According to TPSS, magnesium sulfate (MgSO4) (I4_1/amd, No. 141) has a theoretical minimum direct band gap of 6.210 eV. According to HSE06@PBE, silicon diselenide (SiSe2) (I-42d, No. 122) (on the lattice of GeSe2) has a theoretical minimum direct band gap of 3.379 eV. According to sX-LDA, ZrOsIrAl (F-43m, No. 216) (on the lattice of TiOsIrAl) has a theoretical minimum direct band gap of 0.464 eV. At the HISS level, SrMgS2O8 (R-3) (+3% biaxial strain in the (0001) plane) shows a theoretical minimum direct band gap of 9.221 eV, a strain energy per atom of 8.038 meV per atom and an average in-plane stress (tensile positive) of 3.498 GPa. According to MS2, Ca4SeTe3 (Cmmm) has a theoretical minimum direct band gap of 1.905 eV. According to DFT (r2SCAN), InAl4As4Sb (R3m, No. 160) has a theoretical minimum direct band gap of 1.045 eV. According to evGW@r²SCAN, K5AuCl4 (C2/m) has a theoretical minimum direct band gap of 6.662 eV. According to GW (G0W0 from HSE06), Ruddlesden-Popper barium orthostannate (+3% uniaxial strain along [100]) has a theoretical minimum direct band gap of 5.236 eV. At the WC level, TlInCl3 (R3, No. 146) (-0.75% biaxial strain in the (0001) plane) shows a theoretical minimum direct band gap of 2.148 eV. According to DD-RSH-CAM, YZnNS (R-3m, No. 166) has a theoretical minimum direct band gap of 2.120 eV. According to hybrid DFT (HSE06), ScGaN2 (P3m1, No. 156) (-1.5% uniaxial strain along [1-100]) has a theoretical minimum direct band gap of 3.470 eV, a strain energy per atom of 1.772 meV per atom and an applied uniaxial stress (σ > 0 for tension) of -2.889 GPa. According to HSE03, Sr2AlAsO6 (Fm-3m, No. 225) (-1% uniaxial strain along [111]) has a theoretical minimum direct band gap of 3.055 eV. At the hybrid DFT (HSE06) level, In4GaAs5 (Imm2, No. 44) (-3% uniaxial strain along [100]) shows a theoretical minimum direct band gap of 0.404 eV. When In0.8Ga0.2As (alloy, zinc blende, F-43m) is measured, the band gap is 0.52 eV (film, 300 K, photoluminescence). According to DFT-PBEsol, Ga3PAsSb (Imm2, No. 44) (on the lattice of Al3PAsSb) has a theoretical minimum direct band gap of 0.189 eV. At the DFT (r2SCAN) level, GaAl3N4 (C2/m) (-1.5% biaxial strain in the (001) plane, other dimensions held) shows a theoretical minimum direct band gap of 4.623 eV. Measurements on Al0.75Ga0.25N (alloy, wurtzite, P63mc) find a band gap of 5.25 eV (film, 300 K, deep-UV photoluminescence). At the DFT-PBEsol level, RbCa2TaO5 (Immm, No. 71) shows a theoretical minimum direct band gap of 3.278 eV. According to DD-r²SCANH, Ca4Po3Te (Pm-3m, No. 221) (+3.6% biaxial strain in the (001) plane) has a theoretical minimum direct band gap of 2.754 eV. According to PBE0, SrNiF6 (R-3m, No. 166) (-1.5% biaxial strain in the (11-20) plane) has a theoretical minimum direct band gap of 4.512 eV. According to hybrid DFT (HSE06), InGa2Al3P6 (Pmm2) (on the lattice of InGa2Al3As6) has a theoretical minimum direct band gap of 2.014 eV. According to evGW@r²SCAN, La2WN4 (Fddd, No. 70) has a theoretical minimum direct band gap of 2.808 eV. According to r²SCAN+rVV10, Zn4Se3Te (Pmm2, No. 25) has a theoretical minimum direct band gap of 1.585 eV. According to PBE0-1/3, CdBe4S2Se3 (Imm2) has a theoretical minimum direct band gap of 4.427 eV. According to BLYP, Fe2BiSbO8 (Immm, No. 71) (remark: doubtful: the gap is so narrow that the bands may be crossed or inverted) has a theoretical minimum direct band gap of 0.336 eV. According to HSE06+D3(BJ), MgAu2F8 (C2/m, No. 12) has a theoretical minimum direct band gap of 3.983 eV.